Simulation summary

PBEsol run on ScCoIr2B2 (Cccm, No. 66), +2% biaxial strain parallel to (010), zero out-of-plane strain (remark: without LO-TO splitting) finished: highest-frequency Γ mode without LO–TO splitting = 759 cm^-1
HSE06 run on AgCd2InS4 (I-42m), -4.5% biaxial strain in the (001) plane (remark: without LO-TO splitting) finished: highest-frequency Γ mode without LO–TO splitting = 329 cm^-1
PBEsol run on SrCa2Zn (P4mm, No. 99) (remark: without LO-TO splitting) finished: highest-frequency Γ mode without LO–TO splitting = 163 cm^-1
PBEsol run on Sr2AuAl (R3m) (remark: without LO-TO splitting) finished: highest-frequency Γ mode without LO–TO splitting = 265 cm^-1
SevenNet-0 (machine-learned potential) run on Y4Ga2Al (R-3m, No. 166) (remark: without LO-TO splitting) finished: highest-frequency Γ mode without LO–TO splitting = 207 cm^-1
r2SCAN run on BaSrSe2O6 (R-3, No. 148), uniaxially strained by +1% along [1-100] (remark: without LO-TO splitting) finished: highest-frequency Γ mode without LO–TO splitting = 793 cm^-1
LDA run on Sr2CdSe2F2 (P-4m2, No. 115) (remark: without LO-TO splitting) finished: highest-frequency Γ mode without LO–TO splitting = 324 cm^-1
PBEsol run on Cr2AlB (P6_3/mmc, No. 194) (remark: without LO-TO splitting) finished: highest-frequency Γ mode without LO–TO splitting = 728 cm^-1
PBEsol run on MgGa2As2O7 (R32, No. 155) (remark: without LO-TO splitting) finished: highest-frequency Γ mode without LO–TO splitting = 907 cm^-1
PBEsol run on In2GaAsBi2 (Imm2, No. 44) (remark: without LO-TO splitting) finished: highest-frequency Γ mode without LO–TO splitting = 207 cm^-1
PET-MAD-S 1.6 (machine-learned potential) run on CsKTiF6 (P312) (remark: without LO-TO splitting) finished: highest-frequency Γ mode without LO–TO splitting = 571 cm^-1
PBEsol run on α-AgGaO2 (R-3m), -2% uniaxial strain along [0001] (remark: without LO-TO splitting) finished: highest-frequency Γ mode without LO–TO splitting = 680 cm^-1 [measured: unstrained AgGaO2 (3-layer polytype, R-3m): highest zone-centre phonon 674 cm⁻¹ (powder, Raman)]
r2SCAN run on GeSn4C (Cm, No. 8), at 1.5 gigapascals (remark: without LO-TO splitting) finished: highest-frequency Γ mode without LO–TO splitting = 610 cm^-1
MEAM (force field) run on L12 TiPd3 (Pm-3m, No. 221), +1.5% biaxial strain parallel to (111), zero out-of-plane strain (remark: without LO-TO splitting) finished: highest-frequency Γ mode without LO–TO splitting = 251 cm^-1
PBEsol run on GaAlPBi (Pmm2, No. 25) (remark: without LO-TO splitting) finished: highest-frequency Γ mode without LO–TO splitting = 381 cm^-1
r2SCAN run on CaO2 (C2/c), -4.5% biaxial strain in the (001) plane (remark: without LO-TO splitting) finished: highest-frequency Γ mode without LO–TO splitting = 924 cm^-1
Stillinger-Weber (force field) run on Cd4Hg2STe5 (P3m1, No. 156), +1% biaxial strain parallel to (0001) (remark: without LO-TO splitting) finished: highest-frequency Γ mode without LO–TO splitting = 303 cm^-1
PBEsol run on ε-NiIn (P6/mmm) (remark: without LO-TO splitting) finished: highest-frequency Γ mode without LO–TO splitting = 248 cm^-1
r2SCAN run on Al6As5Sb (P-4m2, No. 115) (remark: without LO-TO splitting) finished: highest-frequency Γ mode without LO–TO splitting = 386 cm^-1
PET-OMat-S+D3(BJ) (machine-learned potential) run on Ga4Te3Se (Pm, No. 6), [100]–[010] shear strain: +3% (remark: without LO-TO splitting) finished: highest-frequency Γ mode without LO–TO splitting = 281 cm^-1
PBEsol run on Mg2Cd3S5 (R3m, No. 160), +1.5% biaxial strain parallel to (0001) (remark: without LO-TO splitting) finished: highest-frequency Γ mode without LO–TO splitting = 376 cm^-1
PBEsol run on Cu2CdPbS2Se2 (C2), on the lattice of Cu2CdGeS2Se2 (remark: without LO-TO splitting) finished: highest-frequency Γ mode without LO–TO splitting = 349 cm^-1
MACE-MPA-0 (machine-learned potential) run on Al5P2AsSb2 (R3m, No. 160) (remark: without LO-TO splitting) finished: highest-frequency Γ mode without LO–TO splitting = 419 cm^-1
PBEsol run on W2TiSi2C5 (R3m) (remark: without LO-TO splitting) finished: highest-frequency Γ mode without LO–TO splitting = 766 cm^-1